* Ca₄SmO(BO₃)₃ (calcium samarium oxyborate) (Cm): r2SCAN meta-GGA Pugh's ductility index (B/G) 2.56, compressional wave velocity 6.64 km s⁻¹, vt 3.36 km s⁻¹, average acoustic velocity 3.77 km s⁻¹, θD 482 K, minimum phonon thermal conductivity 1.4 W/(m K)
* Bi2Te3-type In2Te3 (R-3m): r2SCAN+rVV10 (remark: metallic, and in good metals electrons carry most of the heat) Pugh's ductility index (B/G) 2.08, compressional wave velocity 2.94 km s⁻¹, vt 1.59 km s⁻¹, average acoustic velocity 1.78 km s⁻¹, θD 169 K, minimum phonon thermal conductivity 0.35 W/(m K); vs measured: In2Te3 (F-43m): longitudinal speed of sound = 2.56 km/s, Debye temperature = 159 K (from elastic constants, from sound velocity)
* MgCo2Al (P4/mmm): r2SCAN meta-GGA (remark: metallic, and in good metals electrons carry most of the heat) Pugh's ductility index (B/G) 1.10, compressional wave velocity 6.09 km s⁻¹, vt 3.90 km s⁻¹, average acoustic velocity 4.29 km s⁻¹, θD 543 K, minimum phonon thermal conductivity 1.4 W/(m K)
* MgSiAsP (I2₁2₁2₁): r2SCAN meta-GGA Pugh's ductility index (B/G) 2.06, compressional wave velocity 6.31 km s⁻¹, vt 3.43 km s⁻¹, average acoustic velocity 3.82 km s⁻¹, θD 406 K, minimum phonon thermal conductivity 0.93 W/(m K)
* Cd₅ZnO₆ (C2/m): r2SCAN meta-GGA Pugh's ductility index (B/G) 2.79, compressional wave velocity 5.30 km s⁻¹, vt 2.61 km s⁻¹, average acoustic velocity 2.93 km s⁻¹, θD 376 K, minimum phonon thermal conductivity 1.1 W/(m K)
* ScAu₂Ga (P6₃/mmc): r2SCAN meta-GGA (remark: metallic, and in good metals electrons carry most of the heat) Pugh's ductility index (B/G) 2.70, compressional wave velocity 4.02 km s⁻¹, vt 2.00 km s⁻¹, average acoustic velocity 2.24 km s⁻¹, θD 253 K, minimum phonon thermal conductivity 0.64 W/(m K)
* CaYCuAs2 (P63mc): r2SCAN meta-GGA Pugh's ductility index (B/G) 1.50, compressional wave velocity 5.14 km s⁻¹, vt 3.05 km s⁻¹, average acoustic velocity 3.38 km s⁻¹, θD 360 K, minimum phonon thermal conductivity 0.80 W/(m K)
* YP₅O₁₄ (yttrium ultraphosphate) (Pnma): r2SCAN meta-GGA Pugh's ductility index (B/G) 2.00, compressional wave velocity 6.23 km s⁻¹, vt 3.41 km s⁻¹, average acoustic velocity 3.80 km s⁻¹, θD 488 K, minimum phonon thermal conductivity 1.3 W/(m K)